Calculated properties

* BiSbSe3, sheet: PBEsol electron affinity χ 5.03 eV
* Li2InCd in Fm-3m: SevenNet-l3i5 (machine-learned potential) lowest zone-center optical phonon frequency (negative if imaginary) 61.78 1/cm
* 1T-CrS2, under biaxial strain of -0.8% in the (0001) plane: rev-vdW-DF2 total magnetic moment per atom 0.68 μB per atom
* ZnSc2Se4 spinel: PBEsol crystallographic density D_x 4.818 g/cm3, mean nearest-neighbour distance 2.513 Å, unit-cell edge length a 10.91 Å, mean bond length between the Sc site and its 6 nearest neighbours 2.681 Å; vs experiment: a = 10.942 Å (powder XRD)
* LaLuO3 in P-3m1: PBEsol lowest zone-center optical phonon frequency (negative if imaginary) 60.25 1/cm, ⟨ε_∞⟩ 4.781, orientationally averaged refractive index in the long-wavelength limit 2.187, birefringence (n_e − n_o) -0.032
* MoSTe, 2D form, +2% uniaxial strain along the shortest lattice vector: PBE electron effective mass m* 0.66 m_e
* FeCoNi in P3m1, uniaxial [0001] strain of -1%: PBEsol unit-cell edge length a 2.463 Å, lattice constant c 6.036 Å, crystallographic density D_x 9.082 g/cm3, mean nearest-neighbour distance 2.455 Å, minimum distance from Co to its nearest neighbors 2.451 Å, maximum first-shell bond length around cobalt 2.477 Å
* HfNbSeSTe2, 2D form, uniaxial strain of +1.2% in the sheet plane, transverse to the shortest primitive vector: PBEsol strain energy 0.986 meV per atom, in-plane uniaxial stress (+ tensile, − compressive) 0.682 N/m